## CaBe2Ge2 [Cmme, no. 67], Al incorporated on the Be sublattice (4-fold site), 1 in 12
DFT (PBE) results
DOS within ~0.4 eV of EF: 0.145 states/eV per atom

## MgZnO2 [R3m, no. 160], Y incorporated on the Mg sublattice (site 1 of 2), 1 in 8
PET-OMAD-S+D3(BJ) (machine-learned potential) results
substitutional energy: -0.65 eV

## LaY3Se4 [Pm-3m, no. 221]
PET-OMAD-S (machine-learned potential) results
K0: 82 GPa

## SnSi2Ge3 [Cm], neutral Ge vacancy (site 4 of 4), 36-atom cell, from the pure elements
DFT (PBE) results
remark: doubtful
defect formation enthalpy ΔHf: 3.19 eV

## stannite-type Cu2ZnSnS4, neutral Sn vacancy, 32-atom cell, from the pure elements
PW91 results
remark: doubtful: it includes the strain energy of another functional's geometry
defect formation enthalpy ΔHf: 2.96 eV

## ZrSnSe4 [P2/m]
rVV10 results
remark: doubtful: it includes the strain energy of another functional's geometry
formation enthalpy: -0.73 eV atom⁻¹

## face-centered cubic Sc, substitutional Ag, 1 in 27
DFT (PBEsol) results
substitutional energy: -0.12 eV

## PbCdTe2(11-20) surface [R-3m, no. 166], 8.8 Å film
DFT (PBEsol) results
average nearest-neighbour interatomic distance: 2.850 Å
separation of the film's two opposite outermost atomic planes: 7.396 Å
smallest interatomic separation: 2.776 Å

## Pb2CGe [R3m], (11-20) surface, 6.6 Å film
DFT-LDA results
remark: doubtful: it includes the strain energy of another functional's geometry
surface energy: 1.05 J m-2

## Ag3Br2I [I4/mmm]
DFT (PBEsol) results
lowest zone-centre optic mode frequency (negative when imaginary): 24.95 1/cm
direction-averaged optical dielectric constant: 7.037

## Bi3SbTe6, Sn substituting for Bi (site 2 of 3) in a sheet, 1 in 6
DFT (PBEsol) results
remark: doubtful
work function φ: 4.94 eV

## GeAsSe [Pnna, no. 52], ultrathin sheet, 2 layers
revPBE+D3(BJ) results
ionization potential: 5.48 eV

## Y2C2IBr [Cm, no. 8]
DFT-LDA results
DOS within ~0.2 eV of EF: 0.281 states/eV per atom

## IrCo(11-20) surface [R-3m, no. 166], 8.0 Å film
DFT (PBE) results
remark: not the ground state
surface energy: 2.56 J m-2

## WSSe [P3m1], sheet, 4 layers
vdW-DF-cx results
remark: doubtful: so small a gap may close between the k-points
calculated band gap: 0.10 eV
experimental value: WSSe (P3m1): optical gap 1.84 eV (film, 1 layer, photoluminescence band centre)

## Hf3S2Se2Te2 [C2/m], sheet, 2 layers
rev-vdW-DF2 results
remark: doubtful
DOS within ~0.2 eV of EF: 0.149 states/eV per atom